DFT results

ZrTaZn (Imma) | DFT-HSE06 | formation enthalpy 0.0 eV per atom
scheelite-type BaMoO4 | DFT-r2SCAN (remark: without LO-TO splitting) | ω_max(Γ) 908 cm-1 [expt.: highest zone-centre phonon = 892 cm⁻¹ (spontaneous Raman)]